DFT results

At the PET-OMat-S (machine-learned potential) level, SrZr₂Pt₂ [I4/mmm] shows an elastic constant C44 of 30.81 GPa, a Poisson's ratio (Hill average) of 0.328, a longitudinal speed of sound in a polycrystal of 3.930 km/s, a transverse speed of sound in a polycrystal of 1.988 km/s and an elastic Debye temperature of 229.2 K.
According to MACE-MPA-0 (machine-learned potential), Ba₂Zn₂SiIn [P6̄m2] has an elastic constant C44 of 17.58 GPa, a Poisson's ratio (Hill average) of 0.287, a longitudinal speed of sound in a polycrystal of 3.339 km/s, a transverse speed of sound in a polycrystal of 1.825 km/s and an elastic Debye temperature of 193.5 K.
According to MACE-MPA-0 (machine-learned potential), Ba₃Lu₄O₉ [R3̄] has an elastic constant C44 of 43.94 GPa, a Poisson's ratio (Hill average) of 0.284, a longitudinal speed of sound in a polycrystal of 4.849 km/s, a transverse speed of sound in a polycrystal of 2.663 km/s and an elastic Debye temperature of 347.9 K.
At the MACE-MPA-0 (machine-learned potential) level, Li2Nb2Se3S [P3m1] shows an elastic constant C44 of 37.19 GPa, a Poisson's ratio (Hill average) of 0.225, a longitudinal speed of sound in a polycrystal of 4.887 km/s, a transverse speed of sound in a polycrystal of 2.910 km/s and an elastic Debye temperature of 367.1 K.
According to DFT (PBEsol), Sc5AgS8 [F-43m] has an elastic constant C44 of 27.10 GPa, a Poisson's ratio (Hill average) of 0.379, a longitudinal speed of sound in a polycrystal of 5.693 km/s, a transverse speed of sound in a polycrystal of 2.516 km/s and an elastic Debye temperature of 304.8 K.
At the PET-OMat-S (machine-learned potential) level, La₂FeNiO₆ [R3̄] shows an elastic constant C44 of 64.62 GPa, a Poisson's ratio (Hill average) of 0.303, a longitudinal speed of sound in a polycrystal of 5.924 km/s, a transverse speed of sound in a polycrystal of 3.151 km/s and an elastic Debye temperature of 456.8 K.
At the PET-MAD-S 1.6+D3(BJ) (machine-learned potential) level, Al₄Te₂SeS [R3m] shows an elastic constant C44 of 9.28 GPa and a Poisson's ratio (Hill average) of 0.213.
At the PET-MAD-S 1.6 (machine-learned potential) level, GaAl₄P₅ [I4̄] shows an elastic constant C44 of 62.66 GPa, a Poisson's ratio (Hill average) of 0.250, a Vickers hardness (empirical estimate) of 7.232 GPa, a longitudinal speed of sound in a polycrystal of 7.298 km/s, a transverse speed of sound in a polycrystal of 4.214 km/s and an elastic Debye temperature of 509.1 K.
At the MACE-MPA-0 (machine-learned potential) level, Co3Zn [P-6m2] shows an elastic constant C44 of 65.56 GPa, a Poisson's ratio (Hill average) of 0.307, a longitudinal speed of sound in a polycrystal of 5.524 km/s, a transverse speed of sound in a polycrystal of 2.916 km/s and an elastic Debye temperature of 428.1 K.
Experiment gives AgGaTe2 (I-42d) a longitudinal speed of sound of 2.99 km/s and a Debye temperature of 212 K (chalcopyrite). According to PET-OMAD-S (machine-learned potential), chalcopyrite AgGaTe₂ has an elastic constant C44 of 23.30 GPa, a highest zone-centre vibration of the computed cell of 198.8 cm⁻¹, a Poisson's ratio (Hill average) of 0.332, a longitudinal speed of sound in a polycrystal of 3.397 km/s, a transverse speed of sound in a polycrystal of 1.702 km/s and an elastic Debye temperature of 182.9 K.
At the MACE-MPA-0 (machine-learned potential) level, Ti4CoSi [I422] shows an elastic constant C44 of 42.57 GPa, a Poisson's ratio (Hill average) of 0.369, a longitudinal speed of sound in a polycrystal of 6.312 km/s, a transverse speed of sound in a polycrystal of 2.879 km/s and an elastic Debye temperature of 392.2 K.
At the PET-OMat-S (machine-learned potential) level, LaZn₄Si₃ [P4/mmm] shows an elastic constant C44 of 55.66 GPa, a Poisson's ratio (Hill average) of 0.293, a longitudinal speed of sound in a polycrystal of 4.828 km/s, a transverse speed of sound in a polycrystal of 2.614 km/s and an elastic Debye temperature of 329.6 K.
According to BEEF-vdW, TiFe2Pb [Fm-3m] has an elastic constant C44 of 85.84 GPa, a Poisson's ratio (Hill average) of 0.281, a longitudinal speed of sound in a polycrystal of 5.139 km/s, a transverse speed of sound in a polycrystal of 2.839 km/s and an elastic Debye temperature of 385.4 K.
At the PET-OMat-S (machine-learned potential) level, TiNb₂Si₂C₅ [R3m] shows an elastic constant C44 of 34.45 GPa, a Poisson's ratio (Hill average) of 0.345, a longitudinal speed of sound in a polycrystal of 7.571 km/s, a transverse speed of sound in a polycrystal of 3.683 km/s and an elastic Debye temperature of 528.4 K.
According to PET-OMat-S (machine-learned potential), AgCu₂AlO₄ [I4̄2m] has an elastic constant C44 of 28.31 GPa, a Poisson's ratio (Hill average) of 0.376, a longitudinal speed of sound in a polycrystal of 5.010 km/s, a transverse speed of sound in a polycrystal of 2.234 km/s and an elastic Debye temperature of 331.4 K.
At the PET-OMAD-S (machine-learned potential) level, InGa2Bi3 [I-4m2] shows an elastic constant C44 of 21.46 GPa, a Poisson's ratio (Hill average) of 0.323, a longitudinal speed of sound in a polycrystal of 2.830 km/s, a transverse speed of sound in a polycrystal of 1.448 km/s and an elastic Debye temperature of 149.5 K.